Simulation summary

* GeBiSbSe4 (space group R3m), neutral Se vacancy (next to 3 Sb), 28-atom cell, from the pure elements: rev-vdW-DF2 defect formation enthalpy ΔHf 1.6 eV
* S4VZr, atomically thin sheet: PBE average DOS within approximately ±0.4 eV of the Fermi level 0.493 states/eV per atom, spin polarization near EF 69.41 %, maximum atom-resolved spin moment 0.959 Bohr magnetons
* Al3B2InN6 (space group P1, #1): PBE+D3(BJ) (remark: doubtful: it includes the strain energy of another functional's geometry) energy relative to the composition-weighted average of AlInN2 and AlBN2 in their Cm forms 53.20 meV per atom
* ilmenite KO3Sb: HSE06@PBE computed width of the largest electronic gap close to EF 4.227 eV, computed highest occupied to lowest unoccupied eigenvalue gap 4.227 eV
* N7Sc4Y3 (space group R3m, #160): r²SCAN+D3(BJ) computed width of the largest electronic gap close to EF 0.339 eV, computed highest occupied to lowest unoccupied eigenvalue gap 0.339 eV
* alpha-OSn (space group P4/nmm, #129), atomically thin sheet, layer count 2: revPBE+D3(BJ) computed bandgap energy 1.0 eV; vs measured: OSn (P4/nmm): optical gap 4.2 eV (nanostructure, 1 layer, electron energy-loss onset)
* Cu2HfP2 (space group P-3m1, #164): r2SCAN average DOS within approximately ±0.4 eV of the Fermi level 0.122 states/eV per atom
* TaNb2HfC3 (space group R3m), neutral C vacancy (next to 3 Hf and 3 Ta), 28-atom cell, from the pure elements: PBE defect formation enthalpy ΔHf 1.8 eV
* F3Lu (space group P-3c1, #165), (0001) surface, 10.3 Å slab: PBEsol valence band maximum below the vacuum level 8.8 eV
* BaTaS3 (space group P63/mmc), Nb substituting for Ta, 16.7% Nb: PBEsol (remark: doubtful) average DOS within approximately ±0.4 eV of the Fermi level 0.261 states/eV per atom
* InAl2P3 (space group P3m1), Cd substituting for In, under -2.4% of biaxial strain in the (0001) plane ({111} on the underlying cubic axes), 1 in 4: PBEsol (remark: doubtful) energy of substitution 0.7 eV
* Al2Cl3Ga2P3, film with its surfaces parallel to the (100) planes, film thickness ~10 Å, plane indexed on the ordered lattice, As replacing the outermost P atoms: PBEsol valence band maximum below the vacuum level 5.4 eV
* Pd2Se3S (space group P21): rVV10 cell length a 5.849 Å, unit-cell parameter b 7.558 Å, c 5.946 Å, ∠(a, c) of the conventional cell 90.30 deg
* AgBiPCl, S substituting for P in a sheet, under +1% of biaxial strain in its plane, 25% S: LAK (remark: doubtful) total magnetic moment per cell 1 Bohr magnetons, maximum atom-resolved spin moment 0.222 Bohr magnetons
* thortveitite (O7Sc2Si2) (space group C2/m, #12), (110) surface, 10.1 Å slab: PBEsol average nearest-neighbor distance ⟨dNN⟩ 1.712 Å, slab thickness d between the centres of the outermost atoms 9.259 Å, shortest interatomic distance 1.618 Å
* Hf2Zr2TiN5 (space group R3m), neutral H interstitial, 40-atom cell: r2SCAN largest atomic shift in the host crystal 0.131 Å
* ordered WS1.5Te0.5 (space group P3m1, #156), As on the S site (site 3 of 3), on 1 of 12 sublattice sites: PET-MAD-S 1.6+D3(BJ) (machine-learned potential) energy of substitution 1.6 eV
* Ag3Sb (space group Pmmn, #59), (100) surface, 4.9 Å slab: r²SCAN+D4 workfunction 4.3 eV
* GeO12Si4Sn (space group C2, #5): PBE CBM effective mass 0.65 m_0
* NaAgSe (space group P4/nmm), neutral Ag vacancy, 24-atom cell, from the pure elements: PBEsol defect formation enthalpy ΔHf 0.6 eV
* CrF6Li2 (space group P4_2/mnm, #136): WC maximum atom-resolved spin moment 1.846 Bohr magnetons
* AlGaInP3 (space group Imm2, #44), (010) surface, 8.0 Å slab: r2SCAN valence band maximum below the vacuum level 5.6 eV
* TiCuAl2 (space group Pmn21): PBEsol average DOS within approximately ±0.2 eV of the Fermi level 0.531 states/eV per atom
* In4Ga2AsP5 (space group Cm): LDA ΔHf -0.3 eV atom⁻¹